{"formula": "MgTi2O2(PO4)2", "sg": "P21/c", "xc": "hybrid DFT (HSE06)", "theoretical VBM–CBM gap [eV]": 5.08, "lab value": "band gap 3.37 eV (powder, diffuse reflectance)"}
{"formula": "Sr₄ZnPbN₂", "sg": "Cmmm, No. 65", "xc": "r2SCAN+rVV10", "theoretical VBM–CBM gap [eV]": 0.00}
{"formula": "CuSnSi₃As₃", "sg": "Cm, No. 8", "xc": "DFT (r2SCAN)", "theoretical VBM–CBM gap [eV]": 0.00}
{"formula": "Li₂CdCl₄", "sg": "Fd-3m, No. 227", "xc": "DD-r2SCANH with spin-orbit coupling", "theoretical VBM–CBM gap [eV]": 6.83}
{"formula": "pyrochlore Lu₂Sn₂O₇", "xc": "DD-r2SCANH with spin-orbit coupling", "theoretical VBM–CBM gap [eV]": 5.57}
{"formula": "Li₂VF₆", "sg": "C2/m, No. 12", "xc": "DFT (r2SCAN)", "theoretical VBM–CBM gap [eV]": 0.72}
{"formula": "LiGdHg₃₀Se₈S₂₄", "sg": "Cm, No. 8", "xc": "hybrid DFT (HSE06)", "theoretical VBM–CBM gap [eV]": 0.62}
{"formula": "BaNbF₆", "sg": "C2/m, No. 12", "xc": "hybrid DFT (HSE06)", "theoretical VBM–CBM gap [eV]": 2.27}
{"formula": "MgSb₂S₄", "sg": "Pnma, No. 62", "xc": "hybrid DFT (HSE06)", "theoretical VBM–CBM gap [eV]": 1.96}
{"formula": "Mg₂ZnO₃", "sg": "Cmcm, No. 63", "xc": "hybrid DFT (HSE06)", "theoretical VBM–CBM gap [eV]": 4.18}
{"formula": "Pb₂Hf₃O₈", "sg": "C2/m, No. 12", "xc": "DFT (r2SCAN)", "theoretical VBM–CBM gap [eV]": 3.76}
{"formula": "Ca₃SnO", "sg": "P6₃/mmc, No. 194", "xc": "hybrid DFT (HSE06)", "theoretical VBM–CBM gap [eV]": 0.80}
{"formula": "La₆ThTi₄TcSb₆O₃₆", "sg": "P321, No. 150", "xc": "DFT (r2SCAN)", "theoretical VBM–CBM gap [eV]": 1.91}
{"formula": "Hf₄Cd₄InB₆", "sg": "P3m1, No. 156", "xc": "DFT (r2SCAN)", "theoretical VBM–CBM gap [eV]": 0.00}
{"formula": "Ca₃MgSnTe₅", "sg": "R3m, No. 160", "xc": "G0W0 with spin-orbit coupling", "theoretical VBM–CBM gap [eV]": 1.18}
{"formula": "SiN", "sg": "Cmc2₁, No. 36", "xc": "DFT (r2SCAN)", "theoretical VBM–CBM gap [eV]": 1.93}
{"formula": "Cs₂SrBr₄", "sg": "Cmce, No. 64", "xc": "hybrid DFT (HSE06)", "theoretical VBM–CBM gap [eV]": 5.46}
{"formula": "Pr₂SeS₂", "sg": "Pnma, No. 62", "xc": "HSE06+D3", "remark": "4f levels left out", "theoretical VBM–CBM gap [eV]": 1.11}
{"formula": "Sc₂CuIn", "sg": "Fm-3m, No. 225", "xc": "DFT (r2SCAN)", "theoretical VBM–CBM gap [eV]": 0.00}
{"formula": "CdBe₃Se₄", "sg": "I-42m, No. 121", "xc": "r2SCAN+rVV10", "theoretical VBM–CBM gap [eV]": 3.10}
{"formula": "Os₄ZnAl₆Si", "sg": "P1, No. 1", "xc": "DD-r2SCANH with spin-orbit coupling", "theoretical VBM–CBM gap [eV]": 0.94}
{"formula": "In₁₂Ga₄BiP₁₅", "sg": "I-43m, No. 217", "xc": "G0W0 with spin-orbit coupling", "theoretical VBM–CBM gap [eV]": 1.21}
{"formula": "NaBa5(BO3)3Te", "sg": "I4cm", "xc": "hybrid DFT (HSE06)", "theoretical VBM–CBM gap [eV]": 2.33}
{"formula": "Li₆Mg₆In₆Te₁₇Se", "sg": "P1, No. 1", "xc": "hybrid DFT (HSE06)", "theoretical VBM–CBM gap [eV]": 2.41}
{"formula": "ZrTiFeNiSb2", "sg": "P21/m", "xc": "hybrid DFT (HSE06)", "theoretical VBM–CBM gap [eV]": 0.00}
{"formula": "KB₄P₅", "sg": "P222₁, No. 17", "xc": "hybrid DFT (HSE06)", "theoretical VBM–CBM gap [eV]": 1.76}
{"formula": "KTmZrSe₄", "sg": "P-1, No. 2", "xc": "hybrid DFT (HSE06)", "remark": "4f levels left out", "theoretical VBM–CBM gap [eV]": 1.95}
{"formula": "RuOsSi₄", "sg": "Cmce, No. 64", "xc": "DFT (r2SCAN)", "theoretical VBM–CBM gap [eV]": 0.95}
{"formula": "Ti₂BiO", "sg": "P2₁/m, No. 11", "xc": "r2SCAN+rVV10", "theoretical VBM–CBM gap [eV]": 0.00}
{"formula": "LiAlTeSe", "sg": "Pna2₁, No. 33", "xc": "r2SCAN+rVV10", "theoretical VBM–CBM gap [eV]": 3.24}
{"formula": "Nb₅V₇O₃₀", "sg": "Pm, No. 6", "xc": "hybrid DFT (HSE06)", "theoretical VBM–CBM gap [eV]": 2.94}
{"formula": "ReTcTe₄", "sg": "P-1, No. 2", "xc": "hybrid DFT (HSE06)", "theoretical VBM–CBM gap [eV]": 0.46}